DFT results

Q: What does PET-OMat-S (machine-learned potential) give for ZnRh₂Ba (R3m, #160)?
A: The shear modulus (Hill average) is 24.72 GPa, the Young's modulus (Hill average) is 66.20 GPa, the elastic constant C11 is 164.1 GPa, the elastic constant C12 is 83.92 GPa, the elastic constant C13 is 14.24 GPa and the elastic constant C33 is 105.0 GPa.

Task: estimate the LDA result for Ta substituting for Nb in 2H-NbSe2 (P63/mmc) (1 in 8).
Answer: density of states within about 0.4 eV of the Fermi level 0.736 states/eV per atom

Q: What does optPBE-vdW give for the (101) surface of Fe₄Mo (I4/m, #87) (film thickness 7.9 Å) (remark: doubtful)?
A: The work function is 4.44 eV.

Q: What does HSE06 give for the (11-20) surface of MoTa₂ (P-3m1, #164) (film thickness 9.1 Å)?
A: The work function is 4.76 eV.

Task: estimate the r²SCAN result for a Ni-on-Si substitution (next to 6 Hf and 2 Si) in HfSi₂ (C2/c, #15) (1-in-20 replacement).
Answer: density of states within about 0.4 eV of the Fermi level 0.240 states/eV per atom

Task: estimate the r²SCAN result for the (0001) surface of Rh7Co2 (P-31m) (12.8 Å film) (remark: not the ground state).
Answer: work function 5.02 eV

Task: estimate the PBEsol+D3(BJ) result for Al₅P₃As₂ (Cm, #8) (remark: doubtful).
Answer: mean electron mass 0.32 electron masses

Task: estimate the HSE06 result for a (101) thin film of Al₅Co₄Ru (approximately 11 Å thick, {510} in cubic notation, with germanium replacing the outermost aluminum).
Answer: density of states within about 0.2 eV of the Fermi level 0.251 states/eV per atom, spin polarisation near the Fermi level 1.32 % and largest spin moment on one atom 1.798 μB

Task: estimate the HSE06 result for the (010) surface of Zn₄Ba₃Ge₂ (C2/m, #12) (film thickness 6.6 Å) (remark: doubtful: it includes the strain energy of another functional's geometry).
Answer: surface energy 0.69 J/m²

Task: estimate the HISS result for the (11-20) surface of Ca₂NCl (P6₃/mmc, #194) (film thickness 3.6 Å).
Answer: electron affinity 1.38 eV

Task: estimate the PBEsol result for a Sn-on-Bi substitution in a sheet of In₂Bi₂Sb₂Te₉ (1-in-4 replacement).
Answer: calculated widest gap near the Fermi level 0.208 eV and calculated gap between filled and empty levels 0.000 eV

Q: What does PBEsol+DMFT give for Ga₂AlMnCo₄ (P4/mmm, #123)?
A: The largest lasting moment of a d shell in the paramagnet is 3.377 μB and the largest instantaneous moment of a d shell is 3.570 μB.

Q: What does PBEsol give for the (010) surface of Co₂Fe₃Mn (Cmmm, #65) (film thickness 11.9 Å)?
A: The surface energy is 2.79 J/m².

Q: What does SevenNet-l3i5 (machine-learned potential) give for OsCs₂Cl₅Br (I4mm, #107)?
A: The bulk modulus is 9 GPa.

Task: estimate the HSE06 result for the (100) surface of Ga₂ZnMgSr (I-4m2, #119) (film thickness 6.5 Å).
Answer: work function 3.47 eV

Q: What does r²SCAN give for a neutral Ni interstitial in Al₅NiHf (P4/mmm, #123) (28 atoms/cell)?
A: The density of states within about 0.4 eV of the Fermi level is 0.351 states/eV per atom.

Q: What does r²SCAN+rVV10+SOC give for a N-on-S substitution in Ni₃MnS₄ (P-43m, #215) (1-in-16 replacement)?
A: The density of states within about 0.4 eV of the Fermi level is 0.569 states/eV per atom.

Q: What does HSE06 give for the (101) surface of BiBaS₂F (P4/nmm, #129) (film thickness 11.8 Å)?
A: The calculated band gap is 0.84 eV.

Task: estimate the PBEsol result for the (001) surface of NiCo₂ (I4₁/amd, #141) (film thickness 5.2 Å).
Answer: surface energy 2.87 J/m²

Task: estimate the MACE-MPA-0 (machine-learned potential) result for a neutral Au-on-Pd antisite defect in ZnAu₅Pd₂ (Pbam, #55) (32-site supercell, all Δμ = 0 relative to the elemental phases).
Answer: defect formation energy 0.43 eV

Q: What does TM give for Al₄Cu₄La₃ (I-43m, #217)?
A: The density of states within about 0.4 eV of the Fermi level is 0.457 states/eV per atom.

Task: estimate the SCAN+rVV10 result for AgSbS (Pnma).
Answer: calculated gap between filled and empty levels 0.184 eV

Task: estimate the HSE06 result for As substituting for Ge in Mn2Ge (P63/mmc) (16.7% As).
Answer: density of states within about 0.4 eV of the Fermi level 0.577 states/eV per atom, spin polarisation near the Fermi level -48.14 %, net spin moment of the cell 50.23 μB and largest spin moment on one atom 4.268 μB

Q: What does HSE06 give for the (010) surface of LuRb₃F₆ (C2/m, #12) (film thickness 6.6 Å)?
A: The electron affinity is 1.19 eV.

Q: What does SevenNet-0 (machine-learned potential) give for GaMo₃B₃ (Imm2, #44)?
A: The shear modulus (Hill average) is 52.86 GPa, the Young's modulus (Hill average) is 146.8 GPa, the highest zone-centre vibration of the computed cell is 685.3 cm⁻¹, the Poisson's ratio (Hill average) is 0.388, the longitudinal speed of sound in a polycrystal is 6.016 km/s and the transverse speed of sound in a polycrystal is 2.573 km/s.

Q: What does r²SCAN+D4 give for a freestanding sheet of TlLiCl₄ (C2/m, #12) (2L) (remark: doubtful)?
A: The hole mass (harmonic mean over directions) is 1.520 m_e.

Q: What does HSE06 give for a neutral Fe monovacancy in Fe₂CdO₄ (I4₁/amd, #141) (28 atoms/cell)?
A: The calculated widest gap near the Fermi level is 0.823 eV, the calculated gap between filled and empty levels is 0.000 eV, the net spin moment of the cell is 2 μB and the largest spin moment on one atom is 4.202 μB.
When Fe2CdO4 (Fd-3m) is measured, the band gap is 2.3 eV (n-type).

Task: estimate the MACE-MPA-0+D3(BJ) (machine-learned potential) result for La2GeI2 (P-3m1).
Answer: volume 36.2 Å³ per atom
In the lab, it shows a volume of 37.29 Å³/atom (diffraction).

Task: estimate the HSE06 result for Sr2ScCuO6 (Fm-3m) (remark: doubtful).
Answer: calculated band gap 0.80 eV

Q: What does rVV10 give for a Te-on-S substitution (site 2 of 3) in Sn₄Ge₄S₃Se₅ (Pm, #6) (1-in-6 replacement)?
A: The substitution energy is 0.70 eV.

Task: estimate the HISS result for the (11-20) surface of Al₄PAsSb₂ (P3m1, #156) (film thickness 8.3 Å).
Answer: ionization potential 5.72 eV

Q: What does r²SCAN give for the (11-20) surface of PtLuP (P-6m2, #187) (film thickness 8.1 Å)?
A: The work function is 4.09 eV.